Computed values

Q: What does LDA give for Na<sub>3</sub>InS<sub>2</sub> in Pmmm (remark: without LO-TO splitting)?
A: The highest zone-center phonon is 362 cm-1.

Task: estimate the PBE result for HfAl<sub>2</sub>CdO<sub>6</sub> in P-3m1 (under biaxial strain of -1.5% in the (0001) plane) (remark: without LO-TO splitting).
Answer: highest zone-center phonon 916 cm-1

Task: estimate the PET-OMAD-S (machine-learned potential) result for Te3MoO12 in R-3 (remark: without LO-TO splitting).
Answer: highest zone-center phonon 885 cm-1

Q: What does SevenNet-0 (machine-learned potential) give for alpha-GaN (under biaxial strain of +3.6% in the (0001) plane) (remark: without LO-TO splitting)?
A: The highest zone-center phonon is 623 cm-1.
Experimentally, unstrained GaN (P63mc) has a highest zone-centre phonon of 692 cm⁻¹ (300 K, inelastic x-ray scattering).

Task: estimate the MACE-MPA-0 (machine-learned potential) result for HfW3Se8 in P1 (remark: without LO-TO splitting).
Answer: highest zone-center phonon 228 cm-1

Q: What does PET-OMAD-S (machine-learned potential) give for α-Hf (under biaxial strain of +1.5% in the (10-10) plane) (remark: without LO-TO splitting)?
A: The highest zone-center phonon is 103 cm-1.

Task: estimate the PBE+D3(BJ)-ATM result for Sb2O3 in P-3m1 (remark: without LO-TO splitting).
Answer: highest zone-center phonon 435 cm-1
In the lab, Sb2O3 (Pccn) shows a highest zone-centre phonon of 683.3 cm⁻¹ (powder, Raman).

Q: What does PBEsol give for GaInPSb in P3m1 (under 6 GPa) (remark: without LO-TO splitting)?
A: The highest zone-center phonon is 366 cm-1.

Task: estimate the EAM (force field) result for B2 AlNi (uniaxial strain ε = +1.2% along [001]) (remark: without LO-TO splitting).
Answer: highest zone-center phonon 324 cm-1

Q: What does PET-OMat-S+D3(BJ) (machine-learned potential) give for SnWO5 in I4mm (remark: without LO-TO splitting)?
A: The highest zone-center phonon is 997 cm-1.

Task: estimate the MACE-MPA-0 (machine-learned potential) result for Zn2SeTe in P3m1 (remark: without LO-TO splitting).
Answer: highest zone-center phonon 190 cm-1

Task: estimate the MACE-MPA-0 (machine-learned potential) result for NbRbNCl in P-6m2 (remark: without LO-TO splitting).
Answer: highest zone-center phonon 582 cm-1

Task: estimate the PBEsol result for B<sub>3</sub>NP<sub>2</sub> in Imm2 (under biaxial strain of +2% in the (100) plane) (remark: without LO-TO splitting).
Answer: highest zone-center phonon 911 cm-1

Task: estimate the PBE result for Sn<sub>2</sub>ZrMg<sub>3</sub>O<sub>9</sub> in P-3m1 (remark: without LO-TO splitting).
Answer: highest zone-center phonon 889 cm-1

Q: What does PET-OMat-S (machine-learned potential) give for HfNbV2O8 in P2 (remark: without LO-TO splitting)?
A: The highest zone-center phonon is 779 cm-1.

Task: estimate the PBE result for hexagonal close-packed Pd (remark: without LO-TO splitting).
Answer: highest zone-center phonon 208 cm-1